Simulation summary

EAM (force field) gives the (10-10) surface of ZrPd4Al3 (space group R-3m) (3.8 Å film) a surface energy of 1.6 J/m^2.
TPSS predicts that monoclinic HfTi2TaS2Te5Se (space group #6) (remark: doubtful: it includes the strain energy of another functional's geometry) has an energy of mixing ΔE_mix (reference states: Hf3TaS2Te5Se and Ti3TaS2Te5Se, both in space group Pm) of -13.56 meV atom⁻¹.
r2SCAN gives an iridium atom occupying a cobalt lattice site (IrCo) in hexagonal LaCo (space group #194) (substituted fraction x = 1/16) (remark: doubtful) a total spin magnetic moment of the cell of 7.976 Bohr magnetons.
r2SCAN predicts that the tetragonal Y2PtIn (110) surface (space group #123) (12.5 Å thick film) has a vacuum work function of 3.4 eV.
vdW-DF-cx gives an arsenic atom occupying a tin lattice site (AsSn) in cubic antiperovskite Ca3SnO (substituted fraction x = 1/8) (remark: doubtful) a total spin magnetic moment of the cell of 0.239 Bohr magnetons and a largest local magnetic moment (spin contribution) of 0.015 Bohr magnetons.
HSE06 predicts that a neutral phosphorus antisite on the gallium site (PGa) (site 1 of 2) in rhombohedral InGa2P3 (space group #146) (24-atom cell, μi = μi(pure element)) has a formation energy of 2.7 eV.
r2SCAN predicts that tetragonal Nb4C5 (space group #87) has a formation energy of -0.2 eV per atom.
PBEsol predicts that the monoclinic CsAuSe3 (010) surface (space group #15) (13.1 Å thick film) has an E_vac − E_VBM of 5.1 eV.
rMS-RPBEl gives the trigonal La2Pt3PdSn2 (11-20) surface (space group #156) (11.5 Å thick film) (remark: doubtful: it includes the strain energy of another functional's geometry) a surface energy of 1.0 J/m^2.
r2SCAN gives an aluminum atom occupying a silicon lattice site (AlSi) in monoclinic BaSi2TeO8 (space group #12) (substituted fraction x = 1/6) a total spin magnetic moment of the cell of 1 Bohr magnetons and a largest local magnetic moment (spin contribution) of 0.753 Bohr magnetons.
PET-OMAD-S (machine-learned potential) predicts that Au4Ag7Sb (space group C2/m) (remark: without LO-TO splitting) has a highest phonon wavenumber at q = 0 (without LO–TO splitting) of 155 1/cm.
LDA predicts that neutral interstitial hydrogen (H(i)) in monoclinic Sn8Si7C (space group #8) (48-atom cell, μi = μi(pure element)) (remark: doubtful: it includes the strain energy of another functional's geometry) has a formation energy of 1.5 eV.
PET-OMat-S (machine-learned potential) gives an antimony atom occupying a tellurium lattice site (SbTe) (site 2 of 3) in monoclinic ordered Mg0.4Cd0.6Se0.4Te0.6 (space group #8) (substituted fraction x = 1/9) a substitution energy E_sub of 1.5 eV.
N12 predicts that Ba2IrCuO6 (space group I4/m) (remark: doubtful) has an average DOS within approximately ±0.4 eV of the Fermi level of 0.499 states/eV per atom and a largest local magnetic moment (spin contribution) of 1.261 Bohr magnetons.
HSE12 gives the orthorhombic Sc2InN3 (001) surface (space group #59) (9.6 Å thick film) an E_vac − E_VBM of 5.0 eV.
PBEsol predicts that orthorhombic tin (space group #63) has a bulk modulus B0 of 36 GPa. As measured, Sn (I41/amd) has a bulk modulus of 52.3 GPa.
r2SCAN gives a neutral oxygen vacancy (VO) in orthorhombic lithium manganese(III) oxide (space group #70) (cell size N_atoms = 32) a total spin magnetic moment of the cell of 0.000 Bohr magnetons and a largest local magnetic moment (spin contribution) of 3.804 Bohr magnetons.
HSEsol gives triclinic PtAgCu8Al2 (space group #1) an average DOS within approximately ±0.4 eV of the Fermi level of 0.220 states/eV per atom.
MS1 gives monoclinic Si3CSn2 (space group #8) (remark: doubtful: it includes the strain energy of another functional's geometry) a formation energy of 0.3 eV per atom.
HSE06 gives a bromine atom occupying a tellurium lattice site (BrTe) (8-fold site) in tetragonal Tl4PbTe3 (space group #140) (substituted fraction x = 1/12) a calculated largest energy gap near the Fermi level of 0.519 eV and a calculated ε(lowest unoccupied) − ε(highest occupied) of 0.000 eV. Measurements on undoped Tl4PbTe3 (tetragonal, I4/mcm) find a band gap of 0.19 eV (single crystal, ellipsometry / UV-vis diffuse reflectance).
r2SCAN+D3(BJ)-ATM gives a neutral indium vacancy (VIn) (site 2 of 5) in monoclinic In5Ga2P3As4 (space group #8) (cell size N_atoms = 42) (remark: doubtful: the moment doesn't fit the electron count, so bands are partly filled on this k-mesh) a total spin magnetic moment of the cell of 0.777 Bohr magnetons and a largest local magnetic moment (spin contribution) of 0.249 Bohr magnetons.
r2SCAN gives a neutral gold vacancy (VAu) (site 1 of 3) in trigonal Ni3Au3InSn5 (space group #156) (36-atom cell, μi = μi(pure element)) a formation energy of 1.2 eV.
PBEsol predicts that the (11-20) surface of Cu7Al (space group R-3m) (6.4 Å film) has an average DOS within approximately ±0.2 eV of the Fermi level of 0.304 states/eV per atom.
HSE06 predicts that the orthorhombic Ag7Cu (100) surface (space group #65) (19.4 Å thick film) has a vacuum work function of 4.1 eV.
PBEsol predicts that rhombohedral CsLi2BiBr6 (space group #148) has a softest optical mode frequency at q = 0 (negative if unstable) of 31.23 1/cm.
vdW-DF2 gives the monoclinic ordered Cd0.2Zn0.8Se0.4Te0.6 (010) surface (space group #8) (8.5 Å thick film) (remark: doubtful: it includes the strain energy of another functional's geometry) a surface energy of 0.3 J/m^2.
HSE06 gives the tetragonal AgCu4 (110) surface (space group #129) (7.6 Å thick film) an average DOS within approximately ±0.2 eV of the Fermi level of 0.225 states/eV per atom.
PBEsol gives P substituting for As in AgIn3As2S2 (space group P-4m2) (1 in 8) a calculated ε(lowest unoccupied) − ε(highest occupied) of 0.000 eV.
HISS gives rhombohedral SnZrBr6 (space group #148) an electron band mass of 0.55 m0.
r2SCAN gives tetragonal Hf5ScRu4Ga2 (space group #139) a V/N of 17 Å³/atom.
HSE06 gives the tetragonal BaRhIrSn2 (100) surface (space group #129) (9.2 Å thick film) a calculated electronic band gap of 0.0 eV.
r2SCAN gives tetragonal ordered Ge0.25Si0.75 (space group #115) a V/N of 21 Å³/atom.